Calculated properties

compound; space group; system; theory; remark; result; experimental value
BiAlO4; P3221; on the lattice of AlSbO4; DFT (PBEsol); without LO-TO splitting; highest phonon wavenumber at q = 0 (without LO–TO splitting) 824 1/cm; -
V3Al3N8; P-6; on the lattice of Ga3V3N8; DFT (PBEsol); -; mean density of states in a window of roughly ±0.4 eV centred on EF 0.169 states/eV per atom; -
cadmium telluride; -; +1% uniaxial strain along [111]; WC; -; volume 34.6 A^3/atom; unstrained CdTe (F-43m): volume 34.01 Å³/atom (diffraction)
Mn3Cd2O5; I4/mmm; -; MACE-MPA-0 (machine-learned potential); -; volume 12.5 A^3/atom; -
RePb2LiO6; Fm-3m; -; DFT (PBEsol); -; bulk elastic modulus 107 GPa; -
AgO; P42/mmc; -0.8% biaxial strain in the (001) plane; DFT (PBEsol); -; "mean density of states in a window of roughly ±0.2 eV centred on EF 0.449 states/eV per atom; average Fermi velocity 3.545 10⁵ m/s; E_strain 0.752 meV per atom; average in-plane stress (tensile positive) -0.838 GPa"; -
BiCd2Cl; R3m; -; r²SCAN+D3(BJ); -; "mean density of states in a window of roughly ±0.2 eV centred on EF 0.182 states/eV per atom; average Fermi velocity 3.811 10⁵ m/s"; -
NbTaNa2O6; Pmm2; -; HSE06@PBE; -; computed electronic band gap 4.03 eV; -
Ag9InSb2; P-6m2; -; revPBE; -; mean density of states in a window of roughly ±0.4 eV centred on EF 0.324 states/eV per atom; -
TaNbP2; Imm2; -; DFT-LDA; without LO-TO splitting; highest phonon wavenumber at q = 0 (without LO–TO splitting) 410 1/cm; -
Sn2GeSe6; -; two-dimensional crystal; r²SCAN+D3(BJ); -; ionization potential 6.19 eV; -
Mn3MoO8; P2/m; -2% biaxial strain in the (001) plane; DFT (PBE); -; "cell length a 4.458 angstrom; lattice parameter b 2.812 angstrom; cell length c 9.304 angstrom; volumetric mass density 5.535 g/cm³; average nearest-neighbor distance 1.894 angstrom; shortest Mn–neighbor distance in the first coordination shell 1.855 angstrom"; -